Computed values

## MgCd₂Zn₃Te₆ (Pmm2, No. 25)
DSH results
calculated widest gap near the Fermi level: 2.471 eV
calculated gap between filled and empty levels: 2.471 eV

## Ga4PAs3 (P3m1), neutral As vacancy (site 2 of 6), 48-atom cell
HSE results
calculated widest gap near the Fermi level: 0.345 eV
calculated gap between filled and empty levels: 0.000 eV
lab value: Ga4PAs3 (alloy, F-43m): band gap = 1.72 eV (film, photoluminescence)

## Rb₄Ag₂As₂SeS₇ (P1, No. 1), close pair
GGA-PBEsol results
calculated widest gap near the Fermi level: 1.121 eV
calculated gap between filled and empty levels: 1.121 eV

## chalcopyrite ZnSiP2 (I-42d), Co substituting for Zn, 1 in 8
r²SCAN results
calculated widest gap near the Fermi level: 0.702 eV
calculated gap between filled and empty levels: 0.702 eV
lab value: undoped ZnSiP2 (chalcopyrite, I-42d): band gap = 2.07 eV

## Ba₂Ga₄PSe₇ (P1, No. 1), middle pair
HSE results
calculated widest gap near the Fermi level: 2.020 eV
calculated gap between filled and empty levels: 2.020 eV
interaction energy of the pair (negative for attraction): -1.194 eV

## SiS₂ (P2₁/c, No. 14), silicon-site antimony, 1 in 12
r²SCAN+D3(BJ) results
calculated widest gap near the Fermi level: 1.732 eV
calculated gap between filled and empty levels: 0.651 eV

## Zr₃S₄Se₂ (P3̄m1, No. 164), selenium-site phosphorus, 1 in 14
rev-vdW-DF2 results
calculated widest gap near the Fermi level: 0.265 eV
calculated gap between filled and empty levels: 0.000 eV

## RbGeO₆I (P312, No. 149), neutral helium interstitial defect, 27-atom cell
HISS+SOC results
calculated widest gap near the Fermi level: 5.802 eV
calculated gap between filled and empty levels: 5.802 eV

## CdCN2 (R-3m), B substituting for C, 1 in 16
r²SCAN results
calculated widest gap near the Fermi level: 2.704 eV
calculated gap between filled and empty levels: 0.000 eV

## HgZnC₄N₄S₄ (P1, No. 1), neutral missing nitrogen atom, 28-atom cell
HSE results
calculated widest gap near the Fermi level: 1.413 eV
calculated gap between filled and empty levels: 1.328 eV
net spin moment of the cell: 1 μB
largest spin moment on one atom: 0.299 μB

## Sr3Sn2O7 (Cmcm), In substituting for Sr (5-fold site), 1 in 6
DFT-LDA results
calculated widest gap near the Fermi level: 1.383 eV
calculated gap between filled and empty levels: 0.000 eV

## Ga₆Al₂P₇Sb (P1, No. 1), neutral missing phosphorus atom (site 5 of 7), 32-atom cell
GGA-PBEsol results
calculated widest gap near the Fermi level: 0.257 eV
calculated gap between filled and empty levels: 0.000 eV

## ZrSSe (P3m1, No. 156), neutral sulfur antisite on the selenium site (site 1 of 4), 36-atom cell
GW (G0W0@r²SCAN) results
calculated widest gap near the Fermi level: 1.044 eV
calculated gap between filled and empty levels: 1.044 eV
lab value: undoped ZrSSe (alloy, P-3m1): band gap = 1.32 eV (optical absorption)

## Ga8PAs5Sb2 (Pmm2), Bi substituting for As (site 2 of 3), 1 in 10
LC-ωPBE results
calculated widest gap near the Fermi level: 5.044 eV
calculated gap between filled and empty levels: 5.044 eV

## CsK₂CdF₅ (Immm, No. 71)
HISS results
calculated widest gap near the Fermi level: 7.435 eV
calculated gap between filled and empty levels: 7.435 eV

## tetragonal ZrOS (P4/nmm, No. 129), neutral missing zirconium atom, 24-atom cell
DD-RSH-CAM results
calculated widest gap near the Fermi level: 1.840 eV
calculated gap between filled and empty levels: 0.000 eV